Computed values

Compound  Symmetry  System  observed  Functional  Remark  Result
barium thioaluminate (BaAl₂S₄)  I422, no. 97  -  -  HISS  -  average electron effective mass 0.60 m_0
Na₂ZnGeTe₄  I4̄, no. 82  -  -  DFT-r2SCAN  -  softest optical mode frequency at q = 0 (negative if unstable) 33.29 1/cm
rocksalt lead(II) selenide  Fm3̄m, no. 225  biaxial ε∥ = +1.2%, (110) plane  unstrained PbSe (Fm-3m): volume 28.71 Å³/atom (diffraction)  GFN1-xTB (tight binding)  -  cell volume per atom 26 Å³ per atom
NaBVO₄  I4̄, no. 82  -  -  DFT-r2SCAN  without LO-TO splitting  top zone-centre optical mode 960 1/cm
Ta₂SiC  Immm, no. 71  -  -  DFT (LDA)  -  DOS within ~0.2 eV of EF 0.292 states/eV per atom; mean Fermi speed 5.146 10⁵ m/s
CaSi₂O₅  C2/c, no. 15  in the CaGe₂O₅ lattice  -  DFT-r2SCAN  -  average nearest-neighbor distance 1.784 Å; mean distance between the Si site and its first-shell neighbors 1.790 Å
lithium niobate-type magnesium metatitanate  -  -  MgTiO3 (geikielite, R-3): band gap 3.7 eV  GW (G₀W₀@r2SCAN)  -  computed VBM–CBM gap 5.6 eV
CaHfIr  P4/nmm, no. 129  -  -  DFT-PBEsol  without LO-TO splitting  top zone-centre optical mode 189 1/cm
InGaSb2  P3m1  -  Ga0.5In0.5Sb (alloy, F-43m): thermal conductivity 0.053 W/(cm K) (polycrystal, 300 K)  DFT-PBEsol  -  softest optical mode frequency at q = 0 (negative if unstable) 24.17 1/cm; κl,avg (300 K) 8.659 W m-1 K-1; lattice contribution to the thermal conductivity normal to the c axis at room temperature 9.489 W m-1 K-1; orientation-averaged phonon thermal conductivity at room temperature for isotopically pure material 8.728 W m-1 K-1
Pb₃STe₂  P3̄m1, no. 164  -  -  DFT (LDA)  -  cell volume per atom 29 Å³ per atom
sodium bismuth fluoride (NaBiF₄)  P4/mmm, no. 123  -  -  SevenNet-l3i5 (machine-learned potential)  -  Hill shear modulus 26.58 GPa; Young's modulus E in the Hill approximation 69.11 GPa; elastic modulus C11 129.0 GPa; elastic modulus C12 50.62 GPa; elastic modulus C13 24.47 GPa; elastic modulus C33 82.80 GPa
TiRuAs  P6̄2m, no. 189  -  -  MS-PBEl  -  DOS within ~0.2 eV of EF 0.716 states/eV per atom
V₂TiS₅Te  P3m1, no. 156  -  -  rVV10  -  DOS within ~0.2 eV of EF 0.569 states/eV per atom; spin polarization P close to the Fermi level -35.34 %; Hill shear modulus 20.55 GPa; Young's modulus E in the Hill approximation 53.61 GPa; elastic modulus C11 139.0 GPa; elastic modulus C12 48.54 GPa
gamma-germanium(IV) nitride  -  -  highest zone-centre phonon 856 cm⁻¹ (powder, Raman spectroscopy)  r2SCAN+D3(BJ)  without LO-TO splitting  top zone-centre optical mode 865 1/cm
ordered K₀.₂₅Rb₀.₇₅ClF  Amm2, no. 38  -  -  MS0  -  cell volume per atom 25 Å³ per atom
NaLa₂TaS₆  R3, no. 146  -  -  DFT-PBEsol  -  formation enthalpy -1.6 eV atom⁻¹
Cu₂FeI₄  I4̄2m, no. 121  -  -  MACE-MPA-0 (machine-learned potential)  -  cell volume per atom 33 Å³ per atom
copper aluminium diselenide (CuAlSe₂)  P4₂/m, no. 84  -  CuAlSe2 (I-42d): band gap 2.6 eV  DFT-r2SCAN  -  computed VBM–CBM gap 2.7 eV
ordered Cd₀.₆Mg₀.₄S  R3m, no. 160  -  -  DFT-r2SCAN  -  density 3.731 g/cm³; average nearest-neighbor distance 2.493 Å; a 4.096 Å; c-axis lattice parameter 50.19 Å; mean bond length between the Mg site and its 4 nearest neighbours 2.473 Å
Cu₇Ag  Fm3̄m, no. 225  -  -  MACE-MPA-0 (machine-learned potential)  -  softest optical mode frequency at q = 0 (negative if unstable) 83.39 1/cm
PdRh2  P-3m1  -  -  HISS  -  computed VBM–CBM gap 0.0 eV
CuAl2AsSe2  I-4m2  -  -  M05-2X  -  computed lowest direct bandgap 4.442 eV
InGa3P3As  R3m  -  -  DFT-r2SCAN  without LO-TO splitting  top zone-centre optical mode 371 1/cm
Hf₂GeAs₃  P4̄m2, no. 115  -  -  DFT-r2SCAN  -  cell volume per atom 19 Å³ per atom